Calculated properties

## cubic SrVO3
DFT (r2SCAN) results
mean V spin magnetic moment including the spin polarization it induces: 1 Bohr magnetons

## W3Mo5 (Cmmm)
DFT (r2SCAN) results
400–700 nm absorption cross section per volume of a sphere in water in the small-particle limit: 9.3 μm²/μm³
700–1350 nm absorption cross section per volume of a sphere in water in the small-particle limit: 4.8 μm²/μm³

## Mg5Pd2 (P63/mmc, No. 194)
DFT (r2SCAN) results
real dielectric function ε1(633 nm): -16
imaginary relative permittivity (2nk) at 633 nm: 13

## Ba2Ir3CuSb4 (P-4m2, No. 115)
DFT (r2SCAN) results
imaginary part of the interband dielectric function at 3 eV: 6.6
imaginary part of the interband dielectric function at 5 eV: 8.3

## LaPd (Pnma, No. 62)
DFT (r2SCAN) results
hyperbolic bandwidth: 0.00 eV
average interband contribution to Im(ε) in the 800–2500 nm range: 33

## Sr2ZrSnO6 (P21/c, No. 14)
DFT (r2SCAN) results
Zr 4d electron count per atom (filled states): 1.8
zirconium 4d band centre (filled states only, valence band top at zero): -2.59 eV
Sn 5s electron count per atom (filled states): 0.6
tin 5s band centre (filled states only, valence band top at zero): -5.93 eV
Sn 5p electron count per atom (filled states): 0.9
tin 5p band centre (filled states only, valence band top at zero): -3.45 eV

## Y3CoGa3Sn2 (P-62m, No. 189)
DFT (r2SCAN) results
dNN(Co–Ga): 2.64 angstrom
dNN(Y–Co): 2.72 angstrom
dNN(Ga–Sn): 2.94 angstrom

## Cu2Ag2Au7 (Imm2, No. 44)
DFT (r2SCAN) results
zz component of the Ag electric-field-gradient tensor in its principal axis system: 2.96 ×10²¹ V/m²
Ag-site field-gradient asymmetry parameter: 0.69

## Ca2SbS (R-3m, No. 166)
r²SCAN+rVV10 results
remark: elastically unstable
density: 3.64 g cm⁻³

## gamma-zirconium monohydride
DFT (r2SCAN) results
imaginary part of the interband dielectric function at 0.5 eV: 30
imaginary part of the interband dielectric function at 0.75 eV: 24
imaginary part of the interband dielectric function at 1 eV: 24
imaginary part of the interband dielectric function at 1.25 eV: 21
imaginary part of the interband dielectric function at 1.5 eV: 19
imaginary part of the interband dielectric function at 2 eV: 15

## Ti6CSb (R-3, No. 148)
DFT (r2SCAN) results
elastic stiffness constant C11: 240 GPa
elastic stiffness constant C12: 68.9 GPa
elastic stiffness constant C13: 84.8 GPa
elastic stiffness constant C33: 240 GPa
elastic stiffness constant C44: 73.7 GPa
elastic stiffness constant C14: 4.1 GPa

## (H3O)F (Pnma, No. 62)
r²SCAN+rVV10 results
electron effective mass along b: 0.52 m_0
me* along c: 0.54 m_0
electron effective mass along a: 0.56 m_0

## La5GaSe8 (I-4)
r²SCAN+rVV10 results
theoretical direct gap Eg^dir: 1.73 eV

## SrPd2Al (P63/mmc)
DFT (r2SCAN) results
elastic stiffness constant C11: 122 GPa
elastic stiffness constant C12: 55.5 GPa
elastic stiffness constant C13: 36.0 GPa
elastic stiffness constant C33: 75.3 GPa
elastic stiffness constant C44: 20.9 GPa

## Zr2AgAu (P4mm, No. 99)
DFT (r2SCAN) results
imaginary part of the interband dielectric function at 3 eV: 13
imaginary part of the interband dielectric function at 5 eV: 8.3

## AgAu2Sn2 (Immm, No. 71)
DFT (r2SCAN) results
reflectivity for light of wavelength 450 nm: 78 %
reflectivity for light of wavelength 550 nm: 78 %
reflectivity for light of wavelength 633 nm: 80 %
reflectivity for light of wavelength 650 nm: 80 %

## K3Ca2WO6 (C2/m, No. 12)
r²SCAN+U results
atomic volume: 14.9 A^3/atom

## Gd(CO3)F (P-62m, No. 189)
DFT (r2SCAN) results
atomic volume: 11.2 A^3/atom

## PbBiInCl6 (P-31c)
r²SCAN+rVV10 shifted to the HSE06 gap results
real part of the refractive index at 589 nm with the electric field perpendicular to c: 2.16
real part of the refractive index for E ∥ c at 589 nm: 2.14

## KLiAgI3 (P21/m)
r²SCAN+rVV10 results
theoretical band-gap energy: 3.08 eV

## NaCuAsO4 (P21/c, No. 14)
DFT (r2SCAN) results
atomic volume: 12.0 A^3/atom
experiment: volume 12.06 Å³/atom (293 K, diffraction)

## Ti3Au2Al (P4/mmm)
DFT (r2SCAN) results
400–700 nm absorption cross section per volume of a sphere in water in the small-particle limit: 17 μm²/μm³
700–1350 nm absorption cross section per volume of a sphere in water in the small-particle limit: 6.3 μm²/μm³

## Rh4GeSb3 (Pm, No. 6)
DFT (r2SCAN) results
zz component of the Ge electric-field-gradient tensor in its principal axis system: 10.7 ×10²¹ V/m²
Ge-site field-gradient asymmetry parameter: 0.48
magnitude of e²qQ/h at the Ge site: 50.8 MHz
highest nuclear quadrupole resonance frequency of germanium: 8.32 MHz

## C14H18N3OP (Cmc21, No. 36)
r²SCAN+rVV10 results
electron effective mass along b: 1.2 m_0
electron effective mass along a: 1.3 m_0
me* along c: 2.0 m_0